Compound & Symmetry & System & Functional & Remark & Result & experimental value \\
\hline
ordered W₀.₂₅Mo₀.₇₅Se₂ & P6̄m2, hexagonal & +4.5% shear strain between [0001] and [11-20] & PBE0 & - & calculated minimum direct band gap 2.567 eV & - \\
Ag₆AuPd & P4/mmm, tetragonal & -2% uniaxial strain along [001] & EAM (force field) & - & volume 16.5 A^3/atom & - \\
TiCuAl2 & Pmn21 & - & PET-OMat-S (machine-learned potential) & - & isotropic shear modulus μ (Hill approximation) 56.22 GPa; E_Hill 144.3 GPa & - \\
cubic stannous telluride & - & - & PBEsol+SOC & - & volume 31.1 A^3/atom & volume 31.45 Å³/atom (diffraction) \\
Hg₃CoO₄ & Cm, monoclinic & - & PBEsol+U & - & density of states within about 0.4 eV of the Fermi energy 0.259 states/eV per atom; largest on-site spin moment 2.885 μB & - \\
Ti₂HfSr₃O₉ & P4/mmm, tetragonal & +2.4% uniaxial strain along [001], other dimensions held & SevenNet-0 (machine-learned potential) & - & ΔE vs. the undeformed cell 6.698 meV per atom; tension-positive uniaxial stress 6.681 GPa & - \\
GaIn₂As₃ & P3m1, trigonal & on the lattice of In2GaSb3 & MACE-MPA-0 (machine-learned potential) & - & elastic stiffness c44 18.22 GPa; ν_H 0.130; v_L (polycrystal) 3.346 km/s; v_t (polycrystal) 2.182 km/s; elastic Debye temperature θ_D 219.8 K & - \\
Ru₂ZrBa₃O₉ & P3̄m1, trigonal & - & PBE & doubtful & largest on-site spin moment 1.069 μB & - \\